In the lab, undoped ZnO (zinc blende, F-43m) shows a band gap of 3.27 eV. We ran HSE on N_O in zinc-blende ZnO (3.7% N substitution) (remark: doubtful: the cells may be in different spin or electronic states, so their differences needn't come from the stated change) and found that its calculated widest band gap in the vicinity of the Fermi level is 1.117 eV, its calculated E_gap (HOMO-LUMO) is 0.762 eV and its highest spin moment of any atom is 0.427 μB.
We ran revTPSS on Si_Ga in ordered NiGa0.5Al0.5 (#123) (25% Si substitution) and found that its density of states within about 0.4 eV of the Fermi energy is 0.407 states/eV per atom.
We ran PBE+D3(BJ) on P_Se in SnZrS2Se2 (#10) (25% P substitution) (remark: doubtful) and found that its density of states within about 0.4 eV of the Fermi energy is 0.351 states/eV per atom.
We ran r²SCAN on Li_Ni in B2 GaNi (#221) (1 of 16 replaced) and found that its density of states within about 0.4 eV of the Fermi energy is 0.414 states/eV per atom.
When ordered AlP0.5As0.5(11-20) (#160) (film 15.8 angstroms in thickness) is calculated with vdW-DF-cx, the electron affinity χ is 4.33 eV.
We ran MACE-MPA-0 (machine-learned potential) on PdFe (#194) and found that its Voigt–Reuss–Hill shear modulus is 61.65 GPa, its polycrystalline Young's modulus (Hill) is 164.4 GPa, its elastic constant C11 is 254.5 GPa, its elastic constant C12 is 136.6 GPa, its elastic constant C13 is 95.40 GPa and its elastic constant C33 is 317.2 GPa.
We ran PBEsol+D3(BJ) on ordered AlSb0.5As0.5 (#115) and found that its atomic volume is 25.2 Å3/atom.
When Sn2GeN4 (P21/m) is calculated with GGA-PBEsol, the bulk modulus B_0 is 136 GPa.
When ordered In0.4Al0.6As(100) (#44) (film 6.2 angstroms in thickness) is calculated with PBE0@PBE, the IP is 5.93 eV.
We ran revPBE on TiHfN (#65) (remark: doubtful: it includes the strain energy of another functional's geometry) and found that its ΔH_f is -1.27 eV atom⁻¹.
Experimentally, MgZnO2 (alloy, P63mc) has a band gap of 4.5 eV (film). When Ag substituting for Mg in MgZnO2 (P-4m2) (1 in 8) is calculated with PBE+U, the calculated widest band gap in the vicinity of the Fermi level is 1.115 eV and the calculated E_gap (HOMO-LUMO) is 0.201 eV.
We ran SevenNet-l3i5+D3(BJ) (machine-learned potential) on a free-standing 2D crystal of BiSbSeTe2 (#160) (1-layer slab) and found that its energy of cleavage is 0.42 J/m^2.